First-principles data

[PBE+U] Fe1 O3 Tm1 (Cc, no. 9): unit cell dimension a = 10.48 Å, b lattice parameter = 6.051 Å, c = 11.76 Å, lattice parameter β (conventional cell) = 90.10 deg
[GGA-PBE] La1 Mn2 Si2 (I4/mmm, no. 139): unit cell dimension a = 4.010 Å, c = 10.63 Å, density ρ = 5.924 g/cc, mean distance to the closest neighbouring atom = 2.537 Å [experimental value: a = 4.114, c = 10.611 Å (diffraction)]
[rev-vdW-DF2] Cd2 I1 P1 (P3m1, no. 156), -1.6% biaxial strain in the (0001) plane: unit cell dimension a = 4.322 Å, c = 7.703 Å, density ρ = 5.099 g/cc, mean distance to the closest neighbouring atom = 2.607 Å, d_min(P–first shell) = 2.461 Å, maximum distance from P to its first-shell neighbors = 2.503 Å
[PBE+U] F1 O5 V3 (Pc, no. 7): unit cell dimension a = 4.574 Å, b lattice parameter = 4.574 Å, c = 10.30 Å, lattice parameter β (conventional cell) = 116.1 deg